Simulation summary

OFR2 run on A15 PtNb₃ finished: mean atomic volume = 17.0 A^3/atom [measured: volume 16.96 Å³/atom (diffraction)]